Computed values

With SevenNet-0 (machine-learned potential), we obtain for PtPdSi2 [Pmn21] a lowest optical phonon at the zone centre (negative if imaginary) of 42.60 cm⁻¹.
Calculations on hexagonal ZrO [P-62m] with PBEsol yield a density of states within about 0.4 eV of the Fermi level of 0.105 states/eV per atom.
Calculations on N substituting for O (site 1 of 4) in CdSn5O6 [Pmm2] (1 in 12) with r2SCAN+rVV10 yield a density of states within about 0.4 eV of the Fermi level of 0.096 states/eV per atom.
With HSE06@PBE, we obtain for a neutral O vacancy (site 2 of 8) in MgZn7O8 [Pm] (32-atom supercell) a computed widest gap near the Fermi level of 2.424 eV and a computed gap between filled and empty levels of 2.424 eV.
Calculations on a (100) slab of CrTaO4 [Cmmm] (9.7 Å thick layer) with PBEsol yield a surface energy of 1.72 J/m².
With AM05, we obtain for a neutral Mo vacancy in 2H-MoTe2 [P63/mmc] (biaxially strained by +1% in the (0001) plane, supercell of 24 atoms, molybdenum-rich) (remark: doubtful: it includes the strain energy of another functional's geometry) a formation energy of 3.07 eV.
Calculations on a free-standing 2D crystal of SnGeS2 [Pmc21] (number of layers: 5) with HSE06@PBE (remark: doubtful) yield an ionization energy of 3.79 eV.
When Y2Si2O7 (C2/m) is measured, the volume is 12.91 Å³/atom (100 K, diffraction). With MACE-MPA-0 (machine-learned potential), we obtain for beta-Y2Si2O7 [C2/m] a volume of 13.5 Å³ per atom.
With PBEsol, we obtain for the (11-20) surface of InGa2As3 [P3m1] (4.1 Å film) an electron affinity of 3.69 eV.
With GFN1-xTB (tight binding), we obtain for SnSi3 [P-4m2] a highest zone-centre vibration of the computed cell of 453.6 cm⁻¹ and an energy of mixing from Si and Sn in the Fd-3m structure of 77.84 meV/atom.
Calculations on HgCd2ZnO4 [P3m1] with SevenNet-0 (machine-learned potential) yield a formation energy of -0.90 eV per atom.
In experiments on CdS (P63mc), a = 4.139, c = 6.719 Å (X-ray diffraction) and the density is 4.82 g/cm³ (hexagonal, 298 K). Calculations on wurtzite CdS with PBEsol yield a lattice constant a of 4.130 Å, a lattice constant c of 6.721 Å, a density of 4.833 g/cm³, a mean distance to the nearest neighbour of 2.525 Å and a mean distance from Cd to its 4 nearest neighbours of 2.526 Å.
With PET-OMat-S (machine-learned potential), we obtain for Sn at the As position (site 1 of 2) in Na2LiGaAs2 [Cmce] (1 out of 8) a substitution energy of 1.48 eV.
Measurements on Co (Fm-3m) find a saturation moment per atom of 1.7 μB (close-packed cubic). Calculations on face-centered cubic Co with RPBE yield a magnetic moment of 1.70 μB per atom.
With r2SCAN+D3(BJ), we obtain for the (111) surface of HfRh3 [Pm-3m] (11.2 Å film) a density of states within about 0.2 eV of the Fermi level of 0.924 states/eV per atom.
Calculations on Cd at the Pd position in C15 CaPd2 (1 out of 16) with PBE yield a substitution energy of 0.28 eV.
Calculations on Mg2BiSb3O12 [Cmm2] with r2SCAN yield a mean distance from Sb to its 6 nearest neighbours of 1.993 Å.
With r2SCAN, we obtain for a neutral O vacancy (4-fold site) in Na2FeO4 [Cmcm] (relative to the pure elements, supercell of 28 atoms) (remark: doubtful: it includes the strain energy of another functional's geometry) a formation energy of 1.53 eV.
With PBEsol, we obtain for MgHg2 [C2/m] a density of states within about 0.2 eV of the Fermi level of 0.313 states/eV per atom.
In the lab, LiCoO2 (R-3m) shows a volume of 8.06 Å³/atom (diffraction). With CHGNet 0.3.0 (machine-learned potential), we obtain for HT-LiCoO2 a volume of 8.2 Å³ per atom.
When Cr (Im-3m) is measured, the mean surface energy is 2.3 J/m² (at the melting point). Calculations on a (111) slab of Cr [Im-3m] (6.5 Å thick layer) with PBEsol yield a surface energy of 3.97 J/m².
Calculations on a (010) slab of CoFe [Cmme] (4.0 Å thick layer) with PBE yield a surface energy of 2.20 J/m².
With PBE, we obtain for a (001) slab of Pd (7.8 Å thick layer) a density of states within about 0.2 eV of the Fermi level of 2.184 states/eV per atom.
Calculations on Ga at the Si position (site 1 of 2) in SiO2 [P-1] (1 out of 12) with PBE yield a net spin moment of the cell of 1 μB and a largest spin moment on one atom of 0.161 μB.